First-principles data

Crystal; Space group; Case; experiment; Theory; Remark; Result
Mg2ScPd2; P-3m1; -; -; r²SCAN+SOC; doubtful: it includes the strain energy of another functional's geometry; energy of formation -0.62 eV per atom
Ni3AgSn3; Cm; (010) surface, 6.1 Å film; -; GGA-PBEsol; -; density of states within about 0.2 eV of the Fermi level 0.568 states/eV per atom
Zr3GeO8; No. 121; iridium at the germanium position, 1 of 4 replaced; -; r²SCAN+D3(BJ); -; "net spin moment of the cell 1 μB; largest spin moment on one atom 0.528 μB"
Hf3ZrRu4Co16; No. 215; -; -; GGA-PBEsol; -; net moment 1.05 μB per atom
TiRuO4(001) surface; No. 14; film thickness 9.7 Å; -; r²SCAN; -; surface energy 1.41 J/m²
Y3Pt12Sn; No. 123; neutral oxygen interstitial, 32 atoms/cell; -; SOGGA11; -; density of states within about 0.4 eV of the Fermi level 0.551 states/eV per atom
Ti4CuSi4; C2/m; -; -; HSE; -; calculated band gap 0.00 eV
SrCa3Al4O10; P1; -; -; SevenNet-0 (machine-learned potential); doubtful: the cell and its end members may not have kept one structure; energy of mixing from Ca2Al2O5 and Sr2Al2O5 in the Ima2 structure 3.195 meV/atom
WMo4Rh5; P4/mmm; Hf substituting for Mo (site 2 of 2), 25% Hf; -; SCAN+rVV10; -; density of states within about 0.4 eV of the Fermi level 0.627 states/eV per atom
chalcopyrite magnesium silicon arsenide; -; indium at the silicon position, 1 of 16 replaced; undoped MgSiAs2 (I-42d): optical gap = 1.83 eV (at an unstated temperature); HSE; -; "calculated widest gap near the Fermi level 1.712 eV; calculated gap between filled and empty levels 0.000 eV"
SrAgO2; No. 123; neutral vacant oxygen site, 32 atoms/cell; -; r²SCAN+D3(BJ)-ATM; -; density of states within about 0.4 eV of the Fermi level 0.150 states/eV per atom
Si7C(100) surface; No. 121; film thickness 10.3 Å; -; HSE; -; calculated band gap 0.54 eV
TaPd3; P63/mmc; (10-10) surface, 14.2 Å film; -; HSE; doubtful: it includes the strain energy of another functional's geometry; surface energy 1.76 J/m²
TaRhNiCu(100) surface; No. 119; film thickness 5.7 Å; -; HSE12s; -; density of states within about 0.2 eV of the Fermi level 0.707 states/eV per atom
Mn3ZnC; No. 221; cadmium at the zinc position, 1 of 7 replaced; -; GGA-PBEsol; -; substitution energy 0.54 eV
NaLi2AcP2; No. 164; neutral hydrogen interstitial, 54 atoms/cell; -; HSE; doubtful: the moment doesn't fit the electron count, so bands are partly filled on this k-mesh; "calculated widest gap near the Fermi level 1.293 eV; calculated gap between filled and empty levels 0.000 eV; net spin moment of the cell 0.765 μB; largest spin moment on one atom 0.151 μB"